DFT results

Task: estimate the DFT (LDA) result for TiCo5 [No. 65] (remark: doubtful: it includes the strain energy of another functional's geometry).
Answer: formation energy -0.16 eV per atom

Task: estimate the MEAM (force field) result for MnFe2 [No. 63] (-1.2% isotropic strain within the (100) plane) (remark: without LO-TO splitting).
Answer: highest zone-center phonon frequency 260 cm⁻¹

Q: What does r2SCAN+D3(BJ) give for ClI [No. 14]?
A: The volume is 39.0 Å³ per atom.

Task: estimate the HISS result for Y3CuZn2 [No. 123] (remark: without LO-TO splitting).
Answer: highest zone-center phonon frequency 160 cm⁻¹

Q: What does DFT-PBEsol give for SnGeMnTe4 [No. 8]?
A: The bulk modulus is 38 GPa.

Task: estimate the DFT (LDA) result for Al2GeSi [No. 8].
Answer: density of states within about 0.2 eV of the Fermi level 0.423 states/eV per atom

Q: What does DFT-HSE06 give for K2Li2ThO4 [No. 12] (remark: doubtful)?
A: The hole mass (harmonic mean over directions) is 4.223 m_e.

Task: estimate the DFT-r2SCAN result for TiSi3C4 [No. 160].
Answer: lowest optical phonon at the zone centre (negative if imaginary) 117.6 cm⁻¹, mean lattice thermal conductivity at 300 K 136.1 W/(m K), lattice thermal conductivity across the c axis at 300 K 181.2 W/(m K) and mean lattice thermal conductivity at 300 K with a single isotope of each element 155.2 W/(m K)

Task: estimate the MS0 result for La2AgSi [No. 225].
Answer: formation energy -0.39 eV per atom

Q: What does N12 give for Co3Ge [I4/mmm]?
A: The net magnetic moment is 0.63 μB per atom.

Task: estimate the DFT-HSE06 result for InZnGa6 [P4/mmm].
Answer: volume 19.2 Å³ per atom

Q: What does rVV10 give for Sn2S2SeTe [No. 156] (uniaxial strain ∥ [1-100]: +1%) (remark: without LO-TO splitting)?
A: The highest zone-center phonon frequency is 281 cm⁻¹.

Task: estimate the M06-HF result for Li2ScRhO4 [No. 10].
Answer: theoretical band gap 11.72 eV

Q: What does DFT-r2SCAN give for Sr2LaYAg2Se6 [Cm]?
A: The transverse speed of sound in a polycrystal is 2.109 km/s and the elastic Debye temperature is 233.0 K.

Task: estimate the DFT (LDA) result for CaB2S4 [No. 66].
Answer: volume 16.9 Å³ per atom

Task: estimate the MS-PBEl result for Mg2PtAg [Pmmm].
Answer: density of states within about 0.2 eV of the Fermi level 0.288 states/eV per atom and mean Fermi velocity 9.444 10⁵ m/s

Task: estimate the PET-MAD-S 1.6 (machine-learned potential) result for 1T-palladium diselenide.
Answer: lowest optical phonon at the zone centre (negative if imaginary) 130.7 cm⁻¹

Q: What does mBJ give for silver(I) selenide [No. 19] (remark: doubtful: the gap is so narrow that the bands may be crossed or inverted)?
A: The theoretical smallest direct gap is 0.037 eV.
When it is measured, the band gap is 0.15 eV.

Task: estimate the DFT-PBEsol result for MgZnAl [No. 189].
Answer: formation energy -0.06 eV per atom

Task: estimate the PET-MAD-S 1.6 (machine-learned potential) result for AlPbP [No. 156].
Answer: shear modulus (Hill average) 15.69 GPa, Young's modulus (Hill average) 43.08 GPa, elastic constant C11 99.22 GPa, elastic constant C12 38.71 GPa, elastic constant C13 31.44 GPa and elastic constant C33 105.6 GPa

Q: What does AM05 give for MgYScNi2 [No. 119] (in the MgYScPt2 lattice)?
A: The density of states within about 0.2 eV of the Fermi level is 0.919 states/eV per atom.

Task: estimate the PET-OMAD-S (machine-learned potential) result for K2ZnSiS4 [I-4] (remark: without LO-TO splitting).
Answer: highest zone-center phonon frequency 502 cm⁻¹

Q: What does DFT-PBEsol give for InBiO3 [R-3]?
A: The lowest optical phonon at the zone centre (negative if imaginary) is 93.43 cm⁻¹, the mean lattice thermal conductivity at 300 K is 3.311 W/(m K), the lattice thermal conductivity across the c axis at 300 K is 3.709 W/(m K), the lattice thermal conductivity along the c axis at 300 K is 2.517 W/(m K) and the mean lattice thermal conductivity at 300 K with a single isotope of each element is 3.312 W/(m K).

Task: estimate the PET-OMat-S (machine-learned potential) result for CuTaSn [No. 194] (remark: without LO-TO splitting).
Answer: highest zone-center phonon frequency 194 cm⁻¹

Q: What does DFT-r2SCAN give for Cd3Zn2Te5 [R3m] (+3% uniaxial strain along [11-20])?
A: The volume is 32.9 Å³ per atom.

Task: estimate the DFT-PBEsol result for AgZnGaS3 [No. 8].
Answer: lowest optical phonon at the zone centre (negative if imaginary) 45.87 cm⁻¹

Task: estimate the LDA (VWN) result for In2CdF4 [No. 139].
Answer: mean electron effective mass 0.31 electron masses

Q: What does DFT-r2SCAN give for Mg3Zn2Se5 [No. 166]?
A: The lattice constant a is 3.828 Å, the lattice constant c is 46.86 Å, the density is 5.013 g/cm³ and the mean distance to the nearest neighbour is 2.693 Å.

Q: What does DFT-HSE06 give for NiIr3 [No. 221] (remark: doubtful)?
A: The formation energy is 0.05 eV per atom.

Q: What does DFT-PBEsol give for CsMgAgS2 [No. 67]?
A: The volume is 26.5 Å³ per atom.

Q: What does EAM (force field) give for Ta2Mo [No. 63]?
A: The lowest optical phonon at the zone centre (negative if imaginary) is 78.27 cm⁻¹.

Q: What does DFT-PBEsol give for CuAgGa2Br8 [No. 5] (at 4.5 gigapascals)?
A: The theoretical band gap is 1.78 eV.